B2 ScAl in Pm-3m, on the lattice of ScPt by rev-vdW-DF2 → Poisson's ratio (Hill average) 0.286
MnFePtNi in P4mm, -1.5% biaxial strain in the (100) plane by DFT (LDA) → lattice constant c 6.869 Å, density 13.02 g/cm³, mean distance to the nearest neighbour 2.458 Å, shortest distance from Fe to its first shell of neighbours 2.403 Å, longest distance from Fe to its first shell of neighbours 2.636 Å, strain normal to the (100) plane 1.083 %
Cu in Fm-3m by DFT (LDA) → density of states within about 0.2 eV of the Fermi level 0.286 states/eV per atom, mean Fermi velocity 11.21 10⁵ m/s, shear modulus (Hill average) 62.81 GPa, Young's modulus (Hill average) 169.4 GPa, elastic constant C11 228.8 GPa, elastic constant C12 164.4 GPa [experiment: shear modulus 44 GPa (approximate value), Young's modulus 125 GPa (annealed), C11 168.4 GPa (cubic, single crystal, 298 K), C12 122.5 GPa (fcc, single crystal, listed beside 0 K calculations)]
alpha-quartz-type CO2 by HSE06@PBE → calculated band gap 8.55 eV
W5S6Se4 in Cm by PET-OMat-S+D3(BJ) (machine-learned potential) → volume 18.6 Å³ per atom
Pt3NiTe4 in R3m, -3.6% uniaxial strain along [11-20] by DFT-PBE → density of states within about 0.2 eV of the Fermi level 0.499 states/eV per atom
SnGe7Si4 in P3m1 by GFN1-xTB (tight binding) (remark: without LO-TO splitting) → top optical phonon 366 cm⁻¹
WReO6, 2D form by DFT-PBE → lattice constant a 3.743 Å, lattice constant b 3.778 Å, mean distance to the nearest neighbour 1.809 Å, height between the outermost atoms 6.356 Å, shortest distance from W to its first shell of neighbours 1.693 Å, longest distance from W to its first shell of neighbours 1.974 Å
baddeleyite TiO2, -0.5% biaxial strain in the (010) plane by HSE03 → calculated band gap 3.36 eV [experiment: unstrained TiO2 (phase not stated): band gap 3.2 eV]
YCrO3 in Pnma, spins alternating (001) planes by DFT-PBE → net moment 0.00 μB per atom
Y3ScIn4Ga4N12 in P3m1 by DFT-PBEsol → bulk modulus 184 GPa
InGa2AlO6 in Cm by DFT-PBE → shortest distance from Al to its first shell of neighbours 1.770 Å, longest distance from Al to its first shell of neighbours 1.823 Å
Ta3V7Ge6 in P-62m, +1.5% biaxial strain in the (10-10) plane by optB86b-vdW → density of states within about 0.4 eV of the Fermi level 0.738 states/eV per atom
rutile-type ZrO2 in P42/mnm, -1.5% biaxial strain in the (001) plane by DFT-PBE → volume 12.7 Å³ per atom [experiment: unstrained ZrO2 (P21/c): volume 11.73 Å³/atom (298 K, diffraction)]
CoPtCu2 in Pmmm by revPBE → density of states within about 0.2 eV of the Fermi level 1.061 states/eV per atom, mean Fermi velocity 2.632 10⁵ m/s, spin polarisation near the Fermi level -72.16 %, largest spin moment on one atom 1.832 μB
Sc3InN4 in R-3m, +0.8% biaxial strain in the (0001) plane by DFT-PBE → energy relative to the unstrained cell 1.933 meV/atom, mean in-plane stress, positive in tension 3.430 GPa
GeSi3 in R3m, +1.5% biaxial strain in the (0001) plane, other dimensions held by DFT-PBEsol → energy relative to the unstrained cell 6.142 meV/atom, mean in-plane stress, positive in tension 3.138 GPa
Ti4Si3Ge in Pmmm by DFT-r2SCAN → density of states within about 0.4 eV of the Fermi level 0.567 states/eV per atom
CoCuSn2 in P-3m1, -1.5% biaxial strain in the (11-20) plane, other dimensions held by DFT-r2SCAN → density of states within about 0.2 eV of the Fermi level 0.575 states/eV per atom, mean Fermi velocity 5.980 10⁵ m/s, energy relative to the unstrained cell 6.716 meV/atom, mean in-plane stress, positive in tension -4.008 GPa
zinc-blende CdTe, +2.4% biaxial strain in the (001) plane, other dimensions held by PBE+D3(BJ) → energy relative to the unstrained cell 10.57 meV/atom, mean in-plane stress, positive in tension 1.913 GPa
CaLa2S4 in I-42d, +2% biaxial strain in the (001) plane by vdW-DF2 → hole mass (harmonic mean over directions) 0.847 m_e
rock-salt CdS by r²SCAN+D3(BJ) → elastic Debye temperature 319.2 K [experiment: CdS (P63mc): Debye temperature 215 K (from elastic constants, low-temperature limit, T = 0)]
La2FeGaO6 in P4/mmm by DFT-PBEsol → density 7.369 g/cm³, mean distance to the nearest neighbour 2.064 Å, lattice constant a 3.819 Å, lattice constant c 7.715 Å, mean distance from the Ga site to its 6 nearest neighbours 1.925 Å
VMoN2 in P-3m1 by WC → density of states within about 0.2 eV of the Fermi level 0.469 states/eV per atom, mean Fermi velocity 4.971 10⁵ m/s